PET-OMat-S (machine-learned potential) run on Hg3SeTe2 (I-4m2), at 4 GPa (remark: without LO-TO splitting) finished: highest phonon wavenumber at q = 0 (without LO–TO splitting) = 158 cm^-1
LAK run on hexagonal tungsten trioxide (P6/mmm) finished: effective mass of electrons = 0.31 m0; vs observed: WO3 (P21/c): electron mass = 0.9 m_e (298 K, approximate value)
MACE-MPA-0 (machine-learned potential) run on monoclinic Al4Ga2N3As3 (Cm) (remark: doubtful: it relaxed to a cell whose proportions differ from the given one's by over 8%; without LO-TO splitting) finished: highest phonon wavenumber at q = 0 (without LO–TO splitting) = 682 cm^-1
PET-OMAD-S (machine-learned potential) run on rhombohedral Al5In2P7 (R3m) finished: B_0 = 77 GPa
r2SCAN meta-GGA run on mitrofanovite Pt3Te4 (R-3m), at 0.5 GPa finished: unit-cell parameter a = 4.004 Å, unit-cell parameter c = 36.49 Å, crystallographic density D_x = 10.77 g/cm³, average nearest-neighbor distance = 2.646 Å, minimum first-shell coordination distance d_min of Pt = 2.611 Å, longest Pt bond length in the first coordination shell = 2.741 Å; vs observed: Pt3Te4 (R-3m) at ambient pressure: a = 3.987, c = 35.361 Å (powder X-ray diffraction)
r2SCAN+D3(BJ) run on C9H4Cl3IO (P-1), at 3 GPa finished: calculated E_g = 3.36 eV
PET-OMAD-S+D3(BJ) (machine-learned potential) run on tetragonal BiSrK (P4/nmm) finished: B_0 = 16 GPa
HISS run on orthorhombic NbTi3C3 (Cmcm) finished: V/N = 11.4 Å³ per atom
r2SCAN+D3(BJ) run on monoclinic VTeS (P2/m), spin-unpolarized finished: unit-cell parameter a = 5.779 Å, lattice parameter b = 3.339 Å, unit-cell parameter c = 6.549 Å, crystallographic density D_x = 5.584 g/cm³, average nearest-neighbor distance = 2.450 Å
PET-OMat-S (machine-learned potential) run on PdB2SiO6 (R-3) finished: V/N = 9.1 Å³ per atom
r2SCAN meta-GGA run on HgZn5Se2Te4 (P3m1) finished: V/N = 27.7 Å³ per atom
DFT (PBEsol) run on monoclinic GaMgF5 (C2/c), (100) plane strained biaxially by -1.2% finished: harmonic mean of the directional hole effective masses = 3.546 m0, E_strain = 2.472 meV/atom, average in-plane stress (tensile positive) = -2.635 GPa
GFN1-xTB (tight binding) run on tetragonal ZnBe4Te5 (I-4m2) finished: V/N = 22.8 Å³ per atom
EAM (force field) run on tetragonal Pt9FeTi2 (P4/mmm) (remark: not the ground state) finished: c44 = 73.61 GPa, Voigt-Reuss-Hill Poisson ratio ν_VRH = 0.389, polycrystalline longitudinal elastic wave velocity v_l = 4.228 km/s, transverse elastic wave velocity in the polycrystal = 1.802 km/s, θ_D from elastic constants = 246.3 K
PBEsol+D3(BJ) run on monoclinic Bi2Cd3S2Cl8 (C2/m) finished: harmonic mean of the directional hole effective masses = 1.683 m0
HISS+SOC run on trigonal Mo2Ta4C3 (P3m1) finished: V/N = 13.1 Å³ per atom
DFT (PBEsol) run on orthorhombic Bi2NiCs2 (Cmcm) finished: V/N = 37.7 Å³ per atom
HSE06 hybrid DFT run on orthorhombic KCsS (Pnma) finished: calculated smallest valence-to-conduction band gap at the same k-point = 3.459 eV
PET-OMat-S (machine-learned potential) run on tetragonal CdPb4S3Se2 (I4/mmm), -2.4% uniaxial strain parallel to [001] finished: V/N = 26.9 Å³ per atom
r2SCAN meta-GGA run on monoclinic RuVHf4N4 (Cm) finished: V/N = 12.5 Å³ per atom
HSE06+BSE run on monoclinic C6HBr2N3O6 (C2) finished: lowest direct exciton binding energy = 3.277 eV, photon energy of the first optically allowed exciton resonance = 2.559 eV
HSE06 hybrid DFT run on cubic La2CaO4 (Fd-3m) finished: calculated smallest valence-to-conduction band gap at the same k-point = 5.379 eV
rVV10 run on monoclinic C10H2Cl2O2S2 (P21/c) finished: minimum optical phonon frequency ω_min at the Γ point (imaginary modes negative) = 15.77 cm^-1
PET-MAD-S 1.6 (machine-learned potential) run on trigonal MoWS2Se2 (P3m1) (remark: doubtful: it includes the strain energy of another functional's geometry) finished: enthalpy of formation = -0.82 eV/atom
DFT (PBEsol) run on rhombohedral Mg2Cd3Se4Te (R3m) finished: minimum optical phonon frequency ω_min at the Γ point (imaginary modes negative) = 23.00 cm^-1
DFT-LDA run on cubic Zn3MgSe4 (P-43m) finished: calculated E_g = 1.58 eV
DFT (PBEsol) run on trigonal Zn5CdSe2Te4 (P3m1), in the unit cell of MgZn5Se2Te4 (remark: doubtful: the gap is so narrow that the bands may be inverted) finished: harmonic mean of the directional hole effective masses = 0.228 m0
PET-MAD-S 1.6 (machine-learned potential) run on monoclinic CdZnSr4O6 (C2/m), at p = 4 GPa finished: V/N = 14.9 Å³ per atom
PET-OMat-S (machine-learned potential) run on trigonal SnMg3Pb2S6 (P3m1) finished: c44 = 44.38 GPa, Voigt-Reuss-Hill Poisson ratio ν_VRH = 0.258, polycrystalline longitudinal elastic wave velocity v_l = 4.596 km/s, transverse elastic wave velocity in the polycrystal = 2.624 km/s, θ_D from elastic constants = 310.3 K
r2SCAN meta-GGA run on orthorhombic Pt2PdSrO6 (Cmmm) finished: shear modulus (VRH average) = 60.98 GPa, Young's modulus E in the Hill approximation = 165.7 GPa, Voigt-Reuss-Hill Poisson ratio ν_VRH = 0.358, polycrystalline longitudinal elastic wave velocity v_l = 5.506 km/s, transverse elastic wave velocity in the polycrystal = 2.587 km/s
GFN1-xTB (tight binding) run on cubic Ge7C (P-43m), (111) plane strained biaxially by +0.8% finished: electronic density of states near the Fermi level (within about 0.2 eV) = 0.094 states/eV per atom, E_strain = 1.258 meV/atom, average in-plane stress (tensile positive) = 1.176 GPa
r2SCAN+D3(BJ) run on triclinic C20H16Br2 (P-1) (remark: doubtful: the cell isn't fully relaxed) finished: effective mass of electrons = 1.53 m0